Calculated properties

| compound | symmetry | functional | V/N [A^3/atom] | experiment |
|---|---|---|---|---|
| LaPtSbO₆ | P312 | r²SCAN | 14.0 | - |
| MgCdO₂ | R-3m | PET-OMat-S (machine-learned potential) | 11.6 | - |
| ZrAgZn₂ | Fm-3m | mBEEF | 16.7 | - |
| GaBiSSe₃ | P1 | r²SCAN | 31.4 | - |
| Ga₄NP₂As | P-4m2 | LAK | 19.1 | - |
| Ti₂TaNbCu₈ | C2/m | r²SCAN | 13.2 | - |
| FeCr₂S₄ | C2/m | HSE06 | 13.4 | FeCr2S4 (Fd-3m): volume = 17.85 Å³/atom (diffraction) |
| Nb₂Mo₃ | C2/m | mBEEF | 16.1 | - |